Q: What does PBEsol give for monoclinic Ti₄Co₂LiIn₄ (P2/m)?
A: The electronic DOS in a window of about ±0.4 eV centered on the Fermi energy is 0.711 states/eV per atom.

Task: estimate the r2SCAN result for orthorhombic CsRb₃P₂Br₁₀ (Pmm2) (at 1 GPa).
Answer: cell volume per atom 34.2 Å3/atom

Q: What does r2SCAN give for tetragonal In₄BiS₃ (I4/mmm)?
A: The cell volume per atom is 24.6 Å3/atom.

Task: estimate the SCAN0 result for SrRuTeO6 (P312).
Answer: calculated electronic band gap 3.17 eV

Q: What does SevenNet-l3i5 (machine-learned potential) give for triclinic MnRh₄Au (P-1)?
A: The Debye temperature derived from elastic moduli is 313.7 K.

Q: What does BLYP give for LaNiO6Br (P312) (remark: not the ground state)?
A: The calculated electronic band gap is 0.51 eV.

Q: What does HSE06 give for trigonal NaHf₂N₃ (P-3m1) (remark: doubtful)?
A: The hole effective mass mh* harmonically averaged over directions is 0.452 m_0.

As measured, AgInS2 (I-42d) has a volume of 24.16 Å³/atom (diffraction).
Q: What does PBEsol give for chalcopyrite AIS (I-42d)?
A: The cell volume per atom is 23.8 Å3/atom.

Task: estimate the PBEsol result for InAlO3 (R3c) (-1.5% biaxial strain in the (0001) plane).
Answer: total (electronic + ionic) dielectric constant 12.8

Task: estimate the LDA result for hexagonal AuGaO₂ (P6₃/mmc).
Answer: electronic DOS in a window of about ±0.2 eV centered on the Fermi energy 0.092 states/eV per atom

Task: estimate the PBEsol+SOC result for orthorhombic ZrCo₅ (Cmmm).
Answer: electronic DOS in a window of about ±0.2 eV centered on the Fermi energy 0.919 states/eV per atom, maximum local spin moment 1.328 μ_B, max. abs. orbital moment on a single atom 0.055 μ_B and energy difference ΔE with respect to the F-43m phase 51.60 meV/atom

Q: What does LDA give for triclinic C₆H₇BrO₃ (P1) (remark: doubtful)?
A: The hole effective mass mh* harmonically averaged over directions is 4.133 m_0.

As measured, USSe (Pnma) has a saturation moment per atom of 0.3633 μB (2 K, SQUID magnetometry).
Task: estimate the PBEsol result for USSe (Pnma).
Answer: total magnetic moment per atom 0.66 Bohr magnetons per atom

Q: What does PET-OMat-S (machine-learned potential) give for YPd4Cu2Si (R-3m) (-0.75% biaxial strain in the (0001) plane)?
A: The strain energy is 1.037 meV/atom and the average of the two in-plane principal stresses (tension taken as positive) is -1.407 GPa.

Task: estimate the SevenNet-0 (machine-learned potential) result for orthorhombic MgZn₂SeTe₂ (Immm).
Answer: lowest optical phonon frequency at Γ (imaginary shown as negative) -90.71 cm-1

When Ba2CrNbO6 (Fm-3m) is measured, a = 8.055 Å (powder, Rietveld refinement).
Task: estimate the PBEsol result for cubic Ba₂CrNbO₆ (Fm-3m) (remark: not the ground state).
Answer: unit-cell parameter a 7.987 Å, ρ 6.721 g/cm3, nearest-neighbor distance averaged over all atoms 2.162 Å, shortest Ba–X distance (X in the first shell) 2.824 Å and longest Ba–neighbour distance in the first coordination sphere 2.824 Å

Task: estimate the r2SCAN result for tetragonal Pb₂LiCuS₂F₂ (P-4m2) (-2.4% biaxial strain in the (001) plane).
Answer: cell volume per atom 16.9 Å3/atom

Q: What does EAM (force field) give for monoclinic CoPdTi₂ (Pm) (remark: doubtful: it relaxed to a cell whose proportions differ from the given one's by over 8%)?
A: The lowest optical phonon frequency at Γ (imaginary shown as negative) is 90.14 cm-1.

Task: estimate the PET-MAD-S 1.6 (machine-learned potential) result for trigonal SiSn (P3m1) (-2.25% biaxial strain in the (0001) plane, other dimensions held).
Answer: strain energy 12.85 meV/atom and average of the two in-plane principal stresses (tension taken as positive) -3.511 GPa

Task: estimate the PBEsol result for rhombohedral In₂Al₅As₆Sb (R3m).
Answer: formation energy per atom -0.29 eV/atom

Q: What does LDA give for hexagonal U₃Ru₂NiAl₃ (P-62m)?
A: The total magnetic moment per atom is 0.43 Bohr magnetons per atom.

Task: estimate the r2SCAN result for monoclinic LaIn₂BiSe₄ (P2/m) (+2.4% biaxial strain in the (010) plane).
Answer: unit-cell parameter a 7.666 Å, unit-cell edge length b 4.261 Å, c 8.152 Å, ρ 5.873 g/cm3, nearest-neighbor distance averaged over all atoms 3.078 Å and shortest In–X distance (X in the first shell) 3.300 Å

Q: What does PBEsol+DMFT give for monoclinic CaCoGe (C2/m) (at 6 GPa)?
A: The largest local d moment surviving at long times in the paramagnet is 0.286 μ_B, the largest instantaneous d-shell magnetic moment is 1.351 μ_B and the quasiparticle mass renormalization is 1.498.

Q: What does PBE0 give for rhombohedral CuSiBiS (R3m)?
A: The calculated minimum vertical band gap is 1.814 eV and the median optical excitation energy is 4.579 eV.